At the DFT (PBEsol) level, a 2D sheet of zirconium(I) chloride shows an average DOS within approximately ±0.2 eV of the Fermi level of 0.256 states/eV per atom.
At the DFT (r2SCAN) level, ScPb2NbO6 in P4/mmm shows a volume per atom of 13.4 Å³ per atom.
According to DFT (PBE), ScNi2Si2 in #139 (on the lattice of LaNi2Si2) has an average DOS within approximately ±0.2 eV of the Fermi level of 0.655 states/eV per atom.
At the DFT (LDA) level, LiGaSiO4 in I212121 (at 3 GPa) shows a calculated lowest direct band-gap energy E_dir of 3.941 eV.
According to DFT (PBEsol), Ga3Zn in Pm-3m (on the lattice of Au3Zn) has a lowest q = 0 optical phonon frequency ν_opt (minus sign if imaginary) of 82.35 cm⁻¹.
According to DFT (PBE), tungsten(VI) sulfide in #74 (-1% biaxial strain in the (010) plane) has a calculated Eg of 0.00 eV.
According to DFT (PBE), InGaAlP3 in #9 has an electron band mass of 0.12 mₑ.
At the DFT (PBE) level, GaAl2BN4 in #6 shows an electron band mass of 0.31 mₑ.
At the WC level, Sc2V2GeSi in #99 shows a magnetic moment per atom of 0.14 μ_B/atom.
At the PET-OMAD-S (machine-learned potential) level, CdZnSeTe in #156 (+2.4% uniaxial strain along [11-20], other dimensions held) (remark: without LO-TO splitting) shows a maximum zone-center phonon frequency (no LO-TO splitting) of 178 cm⁻¹.
According to PBE+D3(BJ), TiPt2Se6 in #164 (+2.4% uniaxial strain along [1-100]) has a volume per atom of 20.6 Å³ per atom.
According to WC, CaMg2PBi in #156 (+1.2% biaxial strain in the (11-20) plane) has a harmonic mean of the directional hole effective masses of 0.192 mₑ.
According to SevenNet-0+D3(BJ) (machine-learned potential), yttrium monoaluminate in #167 has a volume per atom of 10.2 Å³ per atom. When YAlO3 (P63/mmc) is measured, the volume is 12.34 Å³/atom (diffraction).
According to DFT (PBEsol), SnGe2SiO8 in Immm has an electron band mass of 0.26 mₑ.
At the DFT (PBEsol) level, zinc-blende InSb in F-43m shows a bulk modulus B of 42 GPa. Measurements on it find a bulk modulus of 46.6 GPa (300 K, from measured elastic constants).
At the DFT (PBEsol) level, SrMn4O8 in #166 shows a ΔEf of -2.01 eV/atom.